AlPtSr2 in R3m, +2% strain applied along the [11-20] axis | rev-vdW-DF2 | DOS within ~0.2 eV of EF: 0.810 states/eV per atom | average Fermi velocity: 4.115 10⁵ m/s
FrPdH2 in Cmcm | DFT (PBEsol) | DOS within ~0.4 eV of EF: 0.134 states/eV per atom | arithmetic mean of the Voigt and Reuss shear moduli: 7.20 GPa | Hill-averaged Young's modulus: 19.41 GPa | Voigt-Reuss-Hill Poisson ratio ν_VRH: 0.347 | polycrystalline longitudinal elastic wave velocity vl: 2.230 km s⁻¹ | polycrystalline shear wave velocity: 1.079 km s⁻¹
LaS2 in C2/m | HSE06+BSE (remark: doubtful) | electron–hole binding energy of the lowest direct excitonic state: 0.372 eV | EX (lowest bright state): 2.961 eV | refractive index at 589 nm including excitonic effects: 2.820
Sr5BaSSe3Te2 in Cm, under uniaxial strain of -2.4% in the [100] direction, other dimensions fixed | HSE06 hybrid DFT | lowest ω_opt(Γ) (< 0 if imaginary): 49.08 cm^-1
InLiCs2F6 in P-3m1 | HSE06 hybrid DFT | computed direct band gap: 7.732 eV
InPtZr in P63/mmc | DFT-LDA | average volume per atom: 18.5 Å^3/atom
ZnInPt2 in Pmmm | DFT (PBEsol) (remark: without LO-TO splitting) | top zone-centre optical mode: 199 cm^-1
BaCd2P2 in I4/mmm | PET-MAD-S 1.6 (machine-learned potential) | average volume per atom: 24.8 Å^3/atom
Ba2LaTaO6 in R-3, +1.2% biaxial strain in the (10-10) plane | B1WC | computed VBM–CBM gap: 4.89 eV
Pb2GeO4 in P1 | rVV10 (remark: without LO-TO splitting) | top zone-centre optical mode: 646 cm^-1
δ′-NbN, +1.6% strain applied along the [0001] axis | DFT-LDA | average volume per atom: 10.4 Å^3/atom [measured: unstrained NbN (P63/mmc): volume = 10.55 Å³/atom (diffraction)]
Al3NP2 in P-4m2, +1.5% strain applied along the [001] axis | DFT (PBEsol) | average volume per atom: 16.5 Å^3/atom
AlRhRu in Cmcm | r2SCAN meta-GGA | calculated density: 9.238 g/cm3 | average distance from each atom to its closest neighbor: 2.530 Å | cell parameter a: 4.248 Å | lattice parameter b: 8.690 Å | c-axis length: 4.498 Å | average of the 14 shortest interatomic distances from the Rh site: 2.794 Å
Sn3Cd2O8 in C2/m | r2SCAN+D3(BJ) | computed VBM–CBM gap: 1.93 eV
In2Al2N3As in Pmm2 | HSE06 hybrid DFT | average volume per atom: 15.3 Å^3/atom
ordered MgAs0.5P3.5 in P1 | BEEF-vdW | electron effective mass: 0.44 m0
Li2SnPbBr6 in Pm | GAM (remark: doubtful: it includes the strain energy of another functional's geometry) | formation energy: -1.18 eV per atom
GeP2 in Pa-3 | SCAN+rVV10 (remark: doubtful: it includes the strain energy of another functional's geometry) | formation energy: 0.08 eV per atom
GaIrLaCa in Amm2 | DFT (PBEsol) | computed VBM–CBM gap: 0.00 eV
Cd2MgPbTeSSe2 in P1 | PET-OMat-S (machine-learned potential) | polycrystalline shear wave velocity: 1.340 km s⁻¹ | θD from elastic constants: 142.5 K
Al2InNP2 in Imm2 | r2SCAN meta-GGA (remark: doubtful: two programs disagree under PBEsol) | orientationally averaged effective hole mass (harmonic average): 0.330 m0
Cu3Ag2 in C2/m | r2SCAN meta-GGA | calculated density: 9.744 g/cm3 | average distance from each atom to its closest neighbor: 2.619 Å | cell parameter a: 8.534 Å | lattice parameter b: 3.795 Å | c-axis length: 5.997 Å | interaxial angle β in the conventional cell: 134.5 degrees
ordered Cd0.75Zn0.25Se in R3m, under 2 GPa | HSE06 hybrid DFT | computed direct band gap: 1.636 eV
Rb4Sr4AsPBi2 in I4mm | MACE-MPA-0+D3(BJ) (machine-learned potential) | arithmetic mean of the Voigt and Reuss shear moduli: 5.89 GPa | Hill-averaged Young's modulus: 16.11 GPa | elastic stiffness coefficient c11: 38.57 GPa | elastic stiffness coefficient c12: 7.46 GPa | elastic stiffness coefficient c13: 15.23 GPa | elastic stiffness coefficient c33: 30.42 GPa
Al9Mo2Nb in Fmmm | PET-OMat-S (machine-learned potential) | average volume per atom: 15.4 Å^3/atom
Pt2In2Hf in C2/m | r2SCAN meta-GGA | DOS within ~0.4 eV of EF: 0.315 states/eV per atom | highest zone-center phonon frequency of the computed cell: 185.4 cm^-1 | mixing enthalpy with respect to P-3m1 Hf3Pt2 and P-3m1 In3Pt2: -103.7 meV per atom
Mg2CdHg4S7 in R3m, +1.5% biaxial strain in the (0001) plane, other dimensions held | HSE06 hybrid DFT | lowest ω_opt(Γ) (< 0 if imaginary): 19.29 cm^-1
GaLaF6 in R-3 | HSE06 hybrid DFT | computed direct band gap: 9.052 eV
Al10TiW in P312 | DFT (PBEsol) | ρ(300 K): 53.4 μΩ cm
TlCdRhCl6 in P312, +1% biaxial strain in the (10-10) plane, other dimensions held | HSE06 hybrid DFT (remark: without LO-TO splitting) | top zone-centre optical mode: 315 cm^-1
AlTa2C MAX phase, (10-10)-plane biaxial strain: +2.4% | DFT (PBEsol) | DOS within ~0.2 eV of EF: 0.348 states/eV per atom | energy relative to the unstrained structure: 18.77 meV per atom | mean in-plane stress (negative in compression): 8.479 GPa
LaAlSn in P-6m2 | MACE-MPA-0 (machine-learned potential) (remark: without LO-TO splitting) | top zone-centre optical mode: 323 cm^-1